{"compound": "Tl2CdSnS4", "space_group": "I-42m", "method": "r2SCAN meta-GGA", "net spin moment [μ_B/atom]": 0.00}
{"compound": "Na3Ag3W2O6F6", "space_group": "R-3", "method": "r²SCAN+rVV10", "shear modulus μ [GPa]": 15, "Young's modulus (Y) [GPa]": 41}
{"compound": "Hg3O", "space_group": "P3_121", "method": "r²SCAN+rVV10", "formation energy from the elements [eV/atom]": -0.20}
{"compound": "Cs2AgNbS4", "space_group": "Fddd", "method": "r²SCAN+rVV10", "volume per atom [A^3/atom]": 31.3, "experimental value": "volume 32.21 Å³/atom (diffraction)"}